DFT results

When Mg5CdS6 (P31m) is calculated with r²SCAN, the average volume per atom is 23.1 Å^3/atom.
We ran r²SCAN on Zn₇Pt(O₂)₈ (P1̄) (no spin) and found that its calculated E_g is 1.74 eV.
When RbNa₃Hg intermetallic (P2₁/m) is calculated with r²SCAN+rVV10, the crystal density is 2.98 g/cc, the formation energy with respect to competing phases is 9 meV atom⁻¹, the cohesive energy of the solid is 1.09 eV per atom and the DOS(E_F) is 0.46 per eV per atom.
When K₂SnSe₃ (potassium tin selenide) (P1̄) is calculated with r²SCAN+rVV10, the average volume per atom is 32.5 Å^3/atom.
We ran r²SCAN on Sc₅Sb₃ (scandium antimonide) (P6₃/mcm) and found that its average volume per atom is 22.9 Å^3/atom.
When Lu2Sn2O7 (Fd-3m) is calculated with an optimally tuned hybrid (PBE-based), the tuned short-range Fock exchange fraction α is 26.3 % and the second central moment of the Wannier function used in the tuning procedure is 1.02 Å².
We ran r²SCAN on AlTa₃N₄ (aluminum tantalum nitride) (Pm3̄m) and found that its net spin moment is 0.00 μB per atom.
When cubic BP is calculated with r²SCAN, the average volume per atom is 11.7 Å^3/atom. In experiments on it, the volume is 11.77 Å³/atom (diffraction).
When Li₄Sr₃Ge₂N₆ (C2/m) is calculated with r²SCAN, the bulk modulus B is 92 GPa.
We ran G0W0@r²SCAN, with the vacuum from r²SCAN on a (001)-oriented surface of CaNb₂O₄ (calcium niobium oxide) (Pbcm) and found that its G0W0 ionization potential is 4.10 eV and its depth of the G0W0 quasiparticle conduction band edge below the vacuum level is 2.00 eV.
When Ga₂SiTe (I4̄2d) (start: r²SCAN) is calculated with G0W0@r²SCAN, the minimum direct band gap E_g (G0W0 on r2SCAN) is 1.68 eV and the r2SCAN-based G0W0 direct–fundamental gap difference is 0.12 eV.
We ran r²SCAN on Sc2Ni12P7 (P-6) and found that its ΔH_f is -0.80 eV per atom.
When CrB-type MoB is calculated with r²SCAN, the crystal density is 8.60 g/cc, the formation energy with respect to competing phases is 12 meV atom⁻¹, the cohesive energy of the solid is 6.41 eV per atom and the DOS(E_F) is 0.43 per eV per atom. Experiment gives MoB (Cmcm) a density of 8.4 g/cm³ (β).
We ran HSE06 on FeZrCl₆ (iron zirconium chloride) (P3̄1c) and found that its calculated direct gap E_g^dir is 3.24 eV and its calculated band gap with SOC is 3.24 eV.
When a (001)-oriented surface of Ca₂ZnGa₃ intermetallic (Cm) is calculated with r²SCAN, the surface energy σ is 0.74 J m⁻².
When AlGeTe₃ (R3̄) is calculated with HSE06, the average volume per atom is 31.9 Å^3/atom.